Calculated properties

Within HSE06+D3(BJ), a sheet of copper hafnium selenide Cu2HfSe3 [P2_1/m, no. 11] (1 layer) is found to have an ionization potential of 5.38 eV.
Within GGA-PBEsol, the (010) surface of InAuNiSn [C2/m] (10.3 Å film) is found to have a surface energy γ of 1.08 J/m^2.
A Na_{In} center in WZ AsIn (1 in 18) was studied in HSE06 (remark: doubtful: the moment doesn't fit the electron count, so bands are partly filled on this k-mesh), where its computed largest spacing between adjacent energy levels near the Fermi level equals 0.235 eV, its computed occupied-unoccupied gap equals 0.000 eV, its total magnetization of the cell equals 0.763 μB and its maximum atom-resolved spin moment equals 0.113 μB. As measured, AsIn (wurtzite, P63mc) has a band gap of 0.48 eV (nanostructure, 10 K, polarized photocurrent spectroscopy).
A neutral Si vacancy (site 5 of 5) in GeSi11 [P31m] (36-atom cell) was studied in r²SCAN, where its computed occupied-unoccupied gap equals 0.000 eV.
A Ru_{Rh} center (next to 8 Mg and 4 Rh) in Mg2WRh3 intermetallic [P4/mmm, no. 123] (1 in 12) was studied in HSE06, where its N(E) within ~0.4 eV of EF equals 0.514 states/eV per atom.
A V_{Fe}⁰ center in FeGeK2Te4 [I-42m, no. 121] (32-atom cell) was studied in r2SCAN+rVV10, where its computed occupied-unoccupied gap equals 0.130 eV.
α-quartz GeO2 [P3_121, no. 152] was studied in PBEsol+D3, where its computed energy gap equals 3.54 eV. Measurements on it find a band gap of 6.6 eV (hexagonal, quartz type).
Within r²SCAN, ordered Mg0.25Hg0.25Zn0.5Te0.5Se0.5 [C2, no. 5] is found to have a computed energy gap of 1.37 eV.
the nickel platinum silicide Ni7PtSi4 [I-42m, no. 121] was studied in HSEsol, where its N(E) within ~0.4 eV of EF equals 0.293 states/eV per atom and its mixing energy relative to Pt2Si and Ni2Si in the I4/mmm structure equals -5.808 meV per atom.
Nb2W3Mo4 [P-3m1] was studied in GGA-PBEsol, where its stiffness matrix element C33 equals 389.5 GPa, its stiffness matrix element C44 equals 144.2 GPa, its VRH Poisson's ratio equals 0.304, its polycrystalline longitudinal sound velocity equals 5.787 km s⁻¹, its speed of sound (shear waves, polycrystal) equals 3.073 km s⁻¹ and its Debye temperature ΘD from the average sound velocity equals 406.9 K.
Within v2-sregTM, the (110) surface of Ta5Mo [P4/mmm] (9.2 Å film) is found to have a N(E) within ~0.2 eV of EF of 1.089 states/eV per atom.
Within GGA-PBEsol, the (10-10) facet of ZrPdSn intermetallic [P6_3/mmc, no. 194] (12.1 Å film) is found to have a surface energy γ of 1.62 J/m^2.
A W_{Nb} center (site 2 of 2) in niobium carbide Nb2C [Pnma, no. 62] (1 in 16) was studied in r²SCAN, where its N(E) within ~0.4 eV of EF equals 0.334 states/eV per atom.
Within GAM, a V_{Zr}⁰ center (site 1 of 2) in hafnium zirconium nitride Hf4Zr3N8 [C2/m, no. 12] (30-atom cell) is found to have a N(E) within ~0.4 eV of EF of 0.169 states/eV per atom.
Within TM, FeIn3 [P42/mnm] is found to have a strong-absorption onset (α = 10 μm⁻¹) of 0.661 eV, a reflectance R at λ = 589 nm of 54.06 %, an optical constant n at 589 nm of 5.610, a k at 589 nm of 2.270, an optical constant n at 193 nm of 0.501 and a k at 193 nm of 2.256.
ScZn4Ga2 [P2/m] was studied in GGA-PBEsol, where its volume equals 15.8 Å^3/atom.